DFT results

infinite-layer CaFeO2 (P4/mmm, tetragonal) by r2SCAN meta-GGA → net spin moment 0.9 μB/atom
BiFeO3 (R3c, rhombohedral), +1% biaxial strain parallel to (0001) by LDA+U (remark: not the ground state) → net spin moment 1.0 μB/atom [experimental value: BiFeO3 (perovskite): saturation moment per atom 0.01 μB (in a saturating field, 5 K, weak ferromagnetism of canted antiferromagnet, epitaxial film, SQUID magnetometry)]
VNbO4 (P21, monoclinic) by r²SCAN+D3(BJ)-ATM → net spin moment 0.3 μB/atom
ScMnNi2P2 (Pmn21, orthorhombic), +3% biaxial strain parallel to (001) by DFT (PBEsol) → net spin moment 0.6 μB/atom
Na2Co2Si2O7 (Ama2, orthorhombic) by PBE+U → net spin moment 0.0 μB/atom
α-Fe by DFT (PBEsol) → net spin moment 2.1 μB/atom [experimental value: saturation moment per atom 2.2 μB (bulk)]
Na3FeTi7O17 (Cm, monoclinic) by r2SCAN meta-GGA → net spin moment 0.2 μB/atom
CoHfTa2O8 (P2, monoclinic) by r2SCAN meta-GGA → net spin moment 0.2 μB/atom
Fe2CoPd (P4/mmm, tetragonal) by RPBE → net spin moment 1.9 μB/atom
Na2Ti2Sb2O (I4/mmm, tetragonal) by DFT (PBEsol) → net spin moment 0.0 μB/atom
MnBr2, 2D form by DFT-LDA (remark: not the ground state) → net spin moment 1.7 μB/atom
PdNi2 (P63/mmc, hexagonal) by DFT (PBEsol) → net spin moment 0.5 μB/atom
VWO5 (I4mm, tetragonal), constrained to the HfWO5 lattice by DFT (PBEsol) → net spin moment 0.1 μB/atom
Ta4FeS8 (F-43m) by HSE06 hybrid DFT → net spin moment 0.3 μB/atom
RuCo (R-3m) by optB88-vdW (remark: not the ground state; doubtful) → net spin moment 0.5 μB/atom
Mo4CoPtNi2 (P4/mmm) by DFT (PBE) → net spin moment 0.2 μB/atom
perovskite KNiF3, +2.4% uniaxial strain parallel to [110] by DFT (PBE) → net spin moment 0.0 μB/atom
TaMnB4 (Pmmm) by DFT-LDA → net spin moment 0.0 μB/atom
Co5Pt3Ni2 (P4/mmm, tetragonal) by rSCAN → net spin moment 1.2 μB/atom
ZrCrN2 (P4/mmm, tetragonal), constrained to the ZrTiN2 lattice by DFT (PBE) → net spin moment 0.7 μB/atom
MoVS4 (P-6m2, hexagonal), pressurized to 0.5 GPa by rev-vdW-DF2 → net spin moment 0.1 μB/atom
MnFeCoPd (Amm2), +3% biaxial strain in the (001) plane by DFT (PBE) → net spin moment 2.2 μB/atom
Mg5Mn12Ga12 (I-43m, cubic) by DFT (PBE) → net spin moment 1.3 μB/atom
VAsBr (P3m1, trigonal) by r²SCAN+rVV10 → net spin moment 0.3 μB/atom
isoferroplatinum (FePt3) by vdW-DF-C09 (remark: not the ground state) → net spin moment 1.1 μB/atom [experimental value: Fe0.25Pt0.75 (alloy, Fm-3m): saturation moment per atom 0.94 μB (4.2 K, magnetization)]
Mn2NiS2Se (P3m1), +2% biaxial strain in the (11-20) plane by revPBE (remark: doubtful) → net spin moment 1.3 μB/atom
TiPtTe4 (P2/m, monoclinic) by PBE+D3(BJ) → net spin moment 0.0 μB/atom
CdMnZnTe3 (Imm2) by AM05 → net spin moment 0.8 μB/atom
Au2NiF5 (Cmcm, orthorhombic) by r2SCAN meta-GGA → net spin moment 0.0 μB/atom
PbCaVO4 (I4mm, tetragonal) by revTPSS → net spin moment 0.1 μB/atom
ScCuMn2S4 (P4/mmm, tetragonal), pressurized to 2 GPa by DFT (PBE) → net spin moment 0.3 μB/atom
PtPdNi2 (R3m) by WC → net spin moment 0.5 μB/atom